C12H10Cl2N2O6 (P-1): theory against experiment

Volume: calculated: r²SCAN+rVV10 9.56 Å³/atom | measured: 9.96 Å³/atom (90 K, diffraction)